Computed values

## monoclinic As3GaIn3Sb in Pm, monoclinic, -1.5% biaxial strain in the (001) plane
PBE+D3 results
computed band gap: 0.00 eV

## orthorhombic Ag3In3Sn2 in Pmm2, orthorhombic, at 4 GPa
PBE results
density of electronic states g(E) within roughly 0.2 eV on either side of the Fermi level: 0.355 states/eV per atom

## tetragonal NSZr2 in P4/mmm, tetragonal
optB86b-vdW results
atomic volume: 14.9 Å³/atom

## cubic rubidium magnesium trifluoride
PBEsol results
lowest optical phonon frequency at Γ (imaginary shown as negative): 146.3 cm-1
relative permittivity ε_r (electronic contribution, averaged over directions): 2.232
isotropically averaged refractive index n(λ → ∞): 1.494
Δn (n_e − n_o): 0.000

## orthorhombic HfNi3Sn3Ti2 in Imm2, orthorhombic, +1.6% uniaxial strain along [001], other dimensions held
PBE results
remark: doubtful
m_e*: 0.71 m_0

## orthorhombic ordered Ge0.75Si0.25O2 in Pmm2, orthorhombic
PW91 results
remark: doubtful: it includes the strain energy of another functional's geometry
energy per atom referenced to the Immm atomic arrangement: 4.210 meV atom⁻¹

## cubic zinc monosulfide, +1% biaxial strain in the (001) plane
PBE results
ΔE vs. the undeformed cell: 1.095 meV atom⁻¹
avg. in-plane stress (+ = tension): 0.850 GPa

## L12 FeNi3
PBEsol results
atomic volume: 10.6 Å³/atom
expt.: volume 11.14 Å³/atom (diffraction)